First-principles data

DFT (PBEsol) run on monoclinic Ta2NbW8 in C2/m finished: volume = 16.1 Å³ per atom
DFT (r2SCAN) run on VCrB8 in Pmn21, at 8 GPa finished: volume = 7.3 Å³ per atom
DFT (r2SCAN) run on orthorhombic TaTiP in Pnma finished: volume = 14.8 Å³ per atom
MACE-MPA-0 (machine-learned potential) run on tetragonal Ni4Ru5Cu in P4/mmm finished: volume = 12.6 Å³ per atom
hybrid DFT (HSE06) run on alpha-Ga2O3 in R-3c, -2.4% biaxial strain in the (10-10) plane finished: volume = 9.4 Å³ per atom [experimental value: unstrained Ga2O3 (C2/m): volume 10.44 Å³/atom (273 K, diffraction)]
MACE-MPA-0 (machine-learned potential) run on rhombohedral ordered In0.5Al0.5P0.75Sb0.25 in R3m, under biaxial strain of -1% in the (11-20) plane finished: volume = 25.1 Å³ per atom
PET-OMat-S (machine-learned potential) run on rhombohedral Mg7Se5Te2 in R3m finished: volume = 29.0 Å³ per atom
r2SCAN+D3(BJ) run on orthorhombic CSe2 in Cmce, under 0.5 GPa finished: volume = 27.2 Å³ per atom